Computed values

Q: What does r2SCAN+U give for NiRhO₄ (I4₁md)?
A: The log-log slope of magnetic moment versus volume is 2.42 and the inverse volume compressibility is 202 GPa.

Q: What does r²SCAN give for NbMnRuAl (F4̄3m)?
A: The log-log slope of magnetic moment versus volume is 1.20 and the inverse volume compressibility is 162 GPa.

Task: estimate the r²SCAN result for Sc₃B₄ (Immm).
Answer: log-log slope of magnetic moment versus volume 0.46 and inverse volume compressibility 137 GPa

Q: What does r²SCAN give for Mn₃Pd₄Pt (Cmmm)?
A: The log-log slope of magnetic moment versus volume is 0.36 and the inverse volume compressibility is 156 GPa.

Task: estimate the r²SCAN result for Y₆PdSi₂ (P6̄2m).
Answer: log-log slope of magnetic moment versus volume 0.24 and inverse volume compressibility 67.1 GPa

Task: estimate the r²SCAN result for La₂Pt₃Al₉ (C2/c).
Answer: log-log slope of magnetic moment versus volume 3.50 and inverse volume compressibility 115 GPa

Task: estimate the r²SCAN result for V₅W₅Si₆ (Amm2).
Answer: log-log slope of magnetic moment versus volume 10.9 and inverse volume compressibility 247 GPa

Q: What does r²SCAN give for V₂Se₃ (P1̄)?
A: The log-log slope of magnetic moment versus volume is 0.33 and the inverse volume compressibility is 65.0 GPa.

Q: What does r2SCAN+U give for Fe2P5O16 (P2/c)?
A: The log-log slope of magnetic moment versus volume is 0.42 and the inverse volume compressibility is 35.6 GPa.

Q: What does r²SCAN give for LaFe₂Al₅ (Immm)?
A: The log-log slope of magnetic moment versus volume is 1.03 and the inverse volume compressibility is 83.7 GPa.

Task: estimate the r2SCAN+U result for La4Ni3O10 (I4/mmm).
Answer: log-log slope of magnetic moment versus volume 0.68 and inverse volume compressibility 177 GPa
Experimentally, La4Ni3O10 (monoclinic trilayer Ruddlesden-Popper, P21/c) has a bulk modulus of 188 GPa (powder, 300 K, high-pressure synchrotron XRD).

Task: estimate the r²SCAN result for Er₂CoSi₂ (C2/m) (remark: 4f moments left out).
Answer: log-log slope of magnetic moment versus volume 1.54 and inverse volume compressibility 107 GPa

Task: estimate the r²SCAN result for Zr₂(PO₄)₃ (R3̄c).
Answer: log-log slope of magnetic moment versus volume 0.12 and inverse volume compressibility 75.2 GPa

Task: estimate the r²SCAN result for EuIrSi₃ (I4mm).
Answer: log-log slope of magnetic moment versus volume 0.01 and inverse volume compressibility 121 GPa

Task: estimate the r²SCAN result for NbCoNi₂ (Amm2).
Answer: log-log slope of magnetic moment versus volume 8.24 and inverse volume compressibility 208 GPa

Task: estimate the r²SCAN result for B2 TmIr (remark: 4f moments left out).
Answer: log-log slope of magnetic moment versus volume 10.8

Q: What does r²SCAN give for La₂Co₂Ga (Immm)?
A: The log-log slope of magnetic moment versus volume is 3.19 and the inverse volume compressibility is 55.3 GPa.

Q: What does r²SCAN give for Ba₄InGe₃ (Pmm2)?
A: The log-log slope of magnetic moment versus volume is -1.42 and the inverse volume compressibility is 30.0 GPa.

Task: estimate the r²SCAN result for VMn₃Ir₄ (Pmmm).
Answer: log-log slope of magnetic moment versus volume 0.93 and inverse volume compressibility 232 GPa

Task: estimate the r²SCAN result for Zr3Mn2 (C2/c).
Answer: log-log slope of magnetic moment versus volume 1.02 and inverse volume compressibility 81.9 GPa

Q: What does r2SCAN+rVV10 give for TiVSe₄ (P2/m)?
A: The log-log slope of magnetic moment versus volume is 0.12 and the inverse volume compressibility is 30.8 GPa.

Q: What does r²SCAN give for Ni₆SnSi (P4/mmm)?
A: The log-log slope of magnetic moment versus volume is 3.45 and the inverse volume compressibility is 208 GPa.

Q: What does r²SCAN give for EuIrSn₂ (Cmcm)?
A: The log-log slope of magnetic moment versus volume is 0.03 and the inverse volume compressibility is 73.2 GPa.

Task: estimate the r²SCAN result for MnRh₆Al₅ (Cmmm).
Answer: log-log slope of magnetic moment versus volume 0.25 and inverse volume compressibility 208 GPa

Q: What does r²SCAN give for Gd3CoAl3Ge2 (P-62m)?
A: The log-log slope of magnetic moment versus volume is 0.25 and the inverse volume compressibility is 90.1 GPa.

Q: What does r²SCAN give for NiPdPtGa (Pmmm)?
A: The log-log slope of magnetic moment versus volume is 0.92 and the inverse volume compressibility is 200 GPa.

Q: What does r²SCAN give for MnRuPdAl (F4̄3m)?
A: The log-log slope of magnetic moment versus volume is 0.45 and the inverse volume compressibility is 185 GPa.

Q: What does r²SCAN give for Cr₇Mn (R3̄m)?
A: The log-log slope of magnetic moment versus volume is 1.65 and the inverse volume compressibility is 81.9 GPa.

Task: estimate the r²SCAN result for GdNiGe₃ (Cmmm).
Answer: log-log slope of magnetic moment versus volume 0.02 and inverse volume compressibility 104 GPa

Task: estimate the r²SCAN result for TiFe₇ (Im3̄m).
Answer: log-log slope of magnetic moment versus volume 0.89 and inverse volume compressibility 156 GPa

Task: estimate the r²SCAN result for NiSbF (Pmn2₁).
Answer: log-log slope of magnetic moment versus volume 1.14 and inverse volume compressibility 58.1 GPa

Task: estimate the r²SCAN result for Y₃Si (Pnma).
Answer: log-log slope of magnetic moment versus volume 0.36 and inverse volume compressibility 57.1 GPa